First-principles data

L12 Pu3Ga by LDA (remark: not the ground state) → volume 20.7 Å³ per atom
monoclinic Al4 As3 In1 Sb2 (C2) by GGA-PBEsol → volume 26.2 Å³ per atom
La2GeI2 (R-3m) by r2SCAN+D3(BJ)-ATM → volume 37.9 Å³ per atom [measured: volume 37.51 Å³/atom (diffraction)]
orthorhombic dihafnium sulfide (Cmcm) by r²SCAN → volume 19.2 Å³ per atom
tetragonal Cu1 Ta1 (P4/nmm) by PET-MAD-S 1.6 (machine-learned potential) → volume 14.9 Å³ per atom
monoclinic N6 Ta1 Ti2 Zr3 (C2/m) by GGA-PBEsol → volume 10.7 Å³ per atom
hexagonal Pt1 S2 Sc6 (P-62m) by HSEsol → volume 18.5 Å³ per atom
Cs2PdS2 (Cmc21) by GGA-PBEsol → volume 28.9 Å³ per atom
monoclinic N5 Sc6 (C2/m) by OFR2 → volume 12.4 Å³ per atom
hexagonal Hf1 Ti1 Zr7 (P-6m2) by r²SCAN → volume 22.2 Å³ per atom
tetragonal Cd1 Pb1 S2 (P4/mmm) by SCAN+rVV10 → volume 23.1 Å³ per atom
orthorhombic Cd4 S2 Se1 Te1 (Amm2) by GGA-PBEsol → volume 27.9 Å³ per atom
tetragonal Al4 Cu1 Pt1 Ti2 (P4/mmm) by MACE-MPA-0 (machine-learned potential) → volume 14.9 Å³ per atom
orthorhombic Gd1 I1 S1 (Pmmn) by PET-OMat-S+D3(BJ) (machine-learned potential) → volume 33.9 Å³ per atom
monoclinic Pt1 S4 Se2 Sn1 Ti1 (Cm) by HSE06+D3 → volume 21.5 Å³ per atom
monoclinic Ag2 Cu1 Fr1 Te2 (C2/m) by r²SCAN → volume 38.8 Å³ per atom